Computed values

- tetragonal perovskite lead(II) titanate: PBEsol (remark: doubtful) c 4.189 Å; vs experimental value: a = 3.904, c = 4.15 Å (tetragonal perovskite, 298 K)
- TaWTe<sub>4</sub> (#187), Sb atom occupying a Te lattice site (SbTe) (next to 3 Ta), 6.25% Sb substitution: rev-vdW-DF2 (remark: doubtful) c 14.07 Å, mean dopant-site bond length (CN = 3) 2.842 Å
- alpha-AlF3 (R-3c), Si substituting for Al, 1 in 8: r2SCAN (remark: doubtful) c 12.56 Å
- trigonal Te (P3121): PBE+D3(BJ) c 5.968 Å, crystal density 6.571 g/cc, mean nearest-neighbour (NN) spacing 2.907 Å, average nearest-neighbor distance around Te (CN = 2) 2.907 Å; vs experimental value: a = 4.457, c = 5.927 Å (hexagonal), density 6.24 g/cm³ (hexagonal-rhombohedral, metallic)
- LiC (#71): PBEsol (remark: doubtful) c 5.354 Å; vs experimental value: a = 3.656, b = 4.834, c = 5.442 Å (single crystal, powder X-ray diffraction, on the paper's own axes)
- LaTi3Si4 (Pm): r2SCAN (remark: doubtful) c 7.413 Å
- In3P2As (P3m1), Cd substituting for In (next to 3 As and 1 P), 1 in 12: PBE (remark: doubtful) c 10.48 Å
- PtPdSe<sub>4</sub> (#14): rev-vdW-DF2 (remark: doubtful) c 7.786 Å
- WMo<sub>3</sub>SeTe<sub>7</sub> (#156), Cr atom occupying a Mo lattice site (CrMo) (site 3 of 3), 1/12 substitution: r²SCAN+rVV10 (remark: doubtful) c 28.12 Å
- strontium titanium trioxide (#99): PBE (remark: doubtful) c 3.983 Å
- BaCa<sub>2</sub>NSb (#123): PBE (remark: doubtful) c 5.441 Å
- 2H-moly disulfide (#194), As atom occupying a S lattice site (AsS), biaxial ε<sub>∥</sub> = +2% on (0001), 25% As: PBE+D3(BJ) (remark: doubtful) c 11.99 Å